Y5Ge3 [P63/mcm] by DFT (r2SCAN) => ΔH_f -0.9 eV atom⁻¹ [experiment: formation enthalpy -718.4 kJ/mol (298.15 K)]
Ti2AlO [P63/mmc], no spin by DFT (r2SCAN) => ΔH_f -1.6 eV atom⁻¹
RbScAl4CTeSe5 [Cm] by DFT (r2SCAN) => total magnetic moment per atom 0.0 μB/atom
NdNiO3 [Pnma], (100) surface by DFT (r2SCAN) => surface energy per unit area 1.5 J m⁻²
KSi2P3 [P-4m2] by DFT (r2SCAN) => atomic volume 21 Å3/atom [experiment: KSi2P3 (C2/c): volume 22.44 Å³/atom (296 K, diffraction)]
Zn3MoN4 [Pmn21] by r2SCAN+rVV10 => atomic volume 12 Å3/atom [experiment: volume 12.33 Å³/atom (295 K, diffraction)]
AgSbO3 [Fd-3m], element: Ag, temperature: 600, vacancies: 4 by PET-MAD corrected by r2SCAN, by classical dynamics (remark: an upper limit) => log₁₀ D_tr of Ag (or upper bound) at 600 K for a vacancy fraction of 4% on its sublattice (classical MD, DFT-corrected potential) -7.75 cm²/s, base-10 logarithm of the silver ion conductivity (or its upper limit) at 600 K with 4% vacancies on the silver sublattice from molecular dynamics using a DFT-corrected interatomic potential -3.11 S/cm
Na2Si2O5 [I4/m] by hybrid DFT (HSE06) => computed smallest valence-to-conduction band separation at the same k-point 5.94 eV
AgAl9P4Se8 [C2] by DFT (r2SCAN) => atomic volume 23 Å3/atom
CoNi6N(21-31) [R-3] by DFT (r2SCAN) => surface energy per unit area 2.0 J m⁻²
LiZn8Zr9N18 [P3m1] by DFT (r2SCAN) => modulus of rigidity 81 GPa, Young's modulus of elasticity 211 GPa
RbPt2IrSe6 [C2/m] by r2SCAN+rVV10 => elongation of the Wulff polyhedron 1.19, equilibrium crystal shape (ECS) flatness 1.3, dominant facet family's share of the equilibrium crystal shape (ECS) area 22 %, ⟨γ⟩_Wulff 0.59 J m⁻², energy of formation for a particle 5 nanometres in size -0.428 eV atom⁻¹, sphericity of the equilibrium crystal shape 0.91
VFePt2 [P4/mmm] by DFT (r2SCAN) => total magnetic moment per atom 0.2 μB/atom
CoPdPt [R-3m] by DFT (r2SCAN) => crystal density 14.39 g/cm^3, E_hull (compound itself excluded from the hull) 50 meV/atom, cohesive energy (E_coh) 4.89 eV atom⁻¹, density of states at the Fermi energy 0.87 per eV per atom
Pt2Ti3Mo2N4 [P-3m1] by DFT (r2SCAN) => modulus of rigidity 96 GPa, Young's modulus of elasticity 258 GPa
Ca4BiO6(10-11) [R3] by r2SCAN+rVV10 (remark: may be polar) => surface energy per unit area 0.8 J m⁻²